{"formula": "InGa₃P₃Sb", "sg": "No. 6", "xc": "PET-OMat-S (machine-learned potential)", "lowest optical phonon at the zone centre (negative if imaginary) [cm⁻¹]": 43.30}
{"formula": "ScIn₂", "sg": "No. 191", "xc": "LDA", "density of states within about 0.2 eV of the Fermi level [states/eV per atom]": 0.498, "mean Fermi velocity [10⁵ m/s]": 4.818}
{"formula": "Mg2Pd3As", "sg": "C2/m", "xc": "r²SCAN", "density of states within about 0.4 eV of the Fermi level [states/eV per atom]": 0.340, "highest zone-centre vibration of the computed cell [cm⁻¹]": 290.5}
{"formula": "RbMg4P2As", "sg": "P4/mmm", "xc": "r²SCAN", "volume [Å³/atom]": 25.1}
{"formula": "Mo₂RuNi", "sg": "No. 123", "xc": "PET-OMat-S (machine-learned potential)", "lowest optical phonon at the zone centre (negative if imaginary) [cm⁻¹]": 138.0}
{"formula": "Zr₃TaN", "sg": "No. 221", "xc": "GGA-PBEsol", "density of states within about 0.2 eV of the Fermi level [states/eV per atom]": 0.611, "shear modulus (Hill average) [GPa]": 85.90, "Young's modulus (Hill average) [GPa]": 220.1, "elastic constant C11 [GPa]": 260.6, "elastic constant C12 [GPa]": 121.2, "elastic constant C44 [GPa]": 98.75}
{"formula": "ZrPdAl", "sg": "Imma", "xc": "AM05", "remark": "doubtful: a missing or small moment may come from starting with too little spin, or none", "density of states within about 0.4 eV of the Fermi level [states/eV per atom]": 0.976}
{"formula": "Au₂BrI", "sg": "No. 113", "case": "-0.5% [110] uniaxial strain", "xc": "DD-r2SCANH+SOC", "calculated band gap [eV]": 2.65}
{"formula": "PuCl3", "sg": "P63/m", "case": "+4.5% biaxial strain in the (0001) plane", "xc": "PET-OMat-S (machine-learned potential)", "volume [Å³/atom]": 26.9, "lab value": "unstrained PuCl3 (P63/m): volume = 24.99 Å³/atom (diffraction)"}
{"formula": "LaCd₅", "sg": "No. 191", "case": "at the lattice parameters of LaAg₅", "xc": "GGA-PBEsol", "resistivity times mean free path, ρλ (along c) [10⁻¹⁶ Ω m²]": 14.25}
{"formula": "TaNbPd₁₀", "sg": "No. 12", "xc": "r²SCAN", "remark": "without LO-TO splitting", "highest zone-center phonon [cm-1]": 224}
{"formula": "Ag3AuSe2", "sg": "R32", "case": "-1% uniaxial strain along [11-20]", "xc": "PET-MAD-S 1.6 (machine-learned potential)", "volume [Å³/atom]": 22.4, "lab value": "unstrained Ag3AuSe2 (I4132): volume = 20.52 Å³/atom (diffraction)"}